Calculated properties

At the PBE level, CsCuZnF6 [Imma] shows a volume of 15.9 Å³/atom.

According to r²SCAN, rorisite (CaClF) [P4/nmm] has a volume of 17.1 Å³/atom. Experimentally, it has a volume of 17.23 Å³/atom (diffraction).

According to r²SCAN, KTaWO6 [P4_1] has a volume of 15.6 Å³/atom.

At the r2SCAN+rVV10 level, Pb(OH)2 [Aea2] shows a volume of 13.8 Å³/atom.